Simulation summary

According to HSE06, NbV2Au3 (P4/mmm) has a computed band gap of 0.0 eV. At the HSE06 level, orthorhombic YIn2GaN4 (Pmm2, #25) shows a computed band gap of 1.8 eV. According to LDA, tetragonal ScIr2Ga2 (I4/mmm, #139) (at the lattice parameters of LaIr2Ga2) has a computed band gap of 0.0 eV. According to PBEsol, cubic NaBaIrH6 (F-43m, #216) has a computed band gap of 3.1 eV. According to HSE06, monoclinic YZnIn2 (C2/m, #12) has a computed band gap of 0.0 eV. According to sX-LDA, tetragonal LiCuAl2Se4 (I-42m, #121) has a computed band gap of 2.6 eV. At the LDA level, tetragonal Mg2Sc2Si2O (I4/mmm, #139) shows a computed band gap of 0.0 eV. At the HSE06 level, tetragonal Pd3Al (I4/mcm, #140) shows a computed band gap of 0.0 eV. At the rVV10 level, rhombohedral Cu2SnCl6 (R3, #146) (biaxially strained by +1.5% in the (0001) plane) shows a computed band gap of 0.3 eV. When unstrained BN (hexagonal, P63/mmc) is measured, the band gap is 5.9 eV. At the mTASK level, h-boron nitride (ε_[1-100] = +2.4%, uniaxial) shows a computed band gap of 6.1 eV. According to HISS, rhombohedral MgHg6Te7 (R3m, #160) (ε_[0001] = +0.8%, uniaxial) has a computed band gap of 0.5 eV. In the lab, HfSe2 (P-3m1) shows a band gap of 1.1 eV. At the HSE06 level, HfSe2 (Pnma) shows a computed band gap of 0.8 eV. At the HSE06 level, Ga3AlN2P2 (P3m1) shows a computed band gap of 0.0 eV. At the HSE06 level, rhombohedral ordered W0.5Mo0.5 (R3, #146) shows a computed band gap of 0.0 eV. According to WC, WVPd4 (P4/mmm) has a computed band gap of 0.0 eV. In experiments on unstrained NaBr (rock-salt, Fm-3m), the band gap is 7.5 eV (approximate). At the r2SCANh level, NaCl-type sodium bromide (applied [110]–[001] shear of +3.38%) shows a computed band gap of 5.6 eV. At the PBEsol+DMFT level, tetragonal Hf2CrAuC (P4/mmm, #123) (pressurized to 4 GPa) shows a computed band gap of 0.0 eV. At the OFR2 level, monoclinic YHOSe (P21/m, #11) ((001) in-plane biaxial strain of -4.5%, no out-of-plane cell relaxation) shows a computed band gap of 2.0 eV. At the HSE06+D3 level, monoclinic RhClIBr (C2, #5) shows a computed band gap of 2.4 eV. According to HISS, tetragonal Sc4AgAl3 (I4/mmm, #139) has a computed band gap of 0.0 eV. According to r2SCAN, monoclinic Mg2Zn2SnWO8 (C2/m, #12) has a computed band gap of 0.0 eV. According to SCAN+rVV10, orthorhombic Nb3Pd (Cmmm, #65) has a computed band gap of 0.0 eV. According to RS-DDH, MgY2O4 (Cmcm) has a computed band gap of 5.8 eV. At the r2SCAN0 level, monoclinic Pb2Sn2Se2TeS (Cm, #8) (+1.6% strain along the [010] axis, no transverse cell relaxation) shows a computed band gap of 1.5 eV.